When Bi2SSeTe (space group P21/m) is calculated with PET-OMat-S+D3(BJ) (machine-learned potential), the bulk modulus B0 is 31 GPa.
When gallium(II) sulfide (space group Pnnm) is calculated with DFT-PBEsol, the bulk modulus B0 is 29 GPa. Measurements on GaS (P63/mmc) find a bulk modulus of 37 GPa.
We ran DFT (r2SCAN) on WMoRuPt (space group Pmmm) and found that its bulk modulus B0 is 316 GPa.
When Li5InO4 (space group P2/m) is calculated with SevenNet-l3i5 (machine-learned potential), the bulk modulus B0 is 93 GPa.
When Sr3Bi2O4Te2 (space group R-3m) is calculated with HSE06+D3(BJ), the bulk modulus B0 is 64 GPa.
We ran DFT-PBEsol on YRuGa5 (space group P4/mmm) and found that its bulk modulus B0 is 100 GPa.
When Ti2MoAu (space group P4/mmm) is calculated with DFT-PBEsol, the bulk modulus B0 is 175 GPa.
When SnPb3Te4 (space group Pm-3m) is calculated with rVV10+SOC, the bulk modulus B0 is 40 GPa.
We ran DFT-PBEsol on chalcopyrite copper gallium telluride (space group I-42d) and found that its bulk modulus B0 is 56 GPa. Experiment gives it a bulk modulus of 51.5 GPa (from speeds of sound).
We ran PET-OMat-S (machine-learned potential) on Mg2NiAg3 (space group R-3m) and found that its bulk modulus B0 is 80 GPa.
When Ti3Mo2Rh (space group P4/mmm) is calculated with DFT-PBEsol, the bulk modulus B0 is 196 GPa.
We ran PET-OMAD-S (machine-learned potential) on LiTiPdAl (space group F-43m) and found that its bulk modulus B0 is 117 GPa.
When TaNb3As4P4 (space group P1) is calculated with DFT-PBEsol, the bulk modulus B0 is 151 GPa.
We ran hybrid DFT (HSE06) on Mn2FeNi (space group Pmm2) and found that its bulk modulus B0 is 309 GPa.
We ran SOGGA on RbVOBr4 (space group C2) and found that its bulk modulus B0 is 8 GPa.
When Ni2PdSe4 (space group Cmmm) is calculated with DFT-PBEsol, the bulk modulus B0 is 80 GPa.
We ran PET-OMAD-S (machine-learned potential) on HfReB2 (space group Amm2) and found that its bulk modulus B0 is 236 GPa.
When MoPt2Ni (space group P4/mmm) is calculated with hybrid DFT (HSE06), the bulk modulus B0 is 190 GPa.
When Pt2NiAl (space group P4/mmm) is calculated with DFT-PBEsol, the bulk modulus B0 is 237 GPa.
We ran hybrid DFT (HSE06) on LaGeAl3 (space group I4mm) and found that its bulk modulus B0 is 76 GPa.
When Ta5NbRh2 (space group P-4m2) is calculated with PET-OMAD-S (machine-learned potential), the bulk modulus B0 is 205 GPa.
We ran PET-OMat-S (machine-learned potential) on Ca2RhNi2 (space group Immm) and found that its bulk modulus B0 is 77 GPa.
We ran BEEF-vdW on Rb2Ag2TiSe4 (space group C222) and found that its bulk modulus B0 is 20 GPa.
We ran PET-OMat-S (machine-learned potential) on Ag2CdSnS2Se2 (space group C2) and found that its bulk modulus B0 is 46 GPa.
We ran MACE-MPA-0 (machine-learned potential) on Pb4GeSn3 (space group Amm2) and found that its bulk modulus B0 is 30 GPa.
When HfMnAu4 (space group C2/m) is calculated with PET-OMat-S (machine-learned potential), the bulk modulus B0 is 135 GPa.
When HfTiWSn (space group P4mm) is calculated with DFT-PBEsol, the bulk modulus B0 is 155 GPa.
We ran rev-vdW-DF2 on PSeBr (space group R3m) and found that its bulk modulus B0 is 31 GPa.
We ran DFT (r2SCAN) on Mg3Y2Sc (space group P4/mmm) and found that its bulk modulus B0 is 46 GPa.
When yttrium sesquiselenide (space group R-3c) is calculated with hybrid DFT (HSE06), the bulk modulus B0 is 63 GPa.
We ran PET-OMat-S (machine-learned potential) on W2TaVC2 (space group Cm) and found that its bulk modulus B0 is 255 GPa.
When Sc2S2Se (space group R-3m) is calculated with DFT (LDA), the bulk modulus B0 is 40 GPa.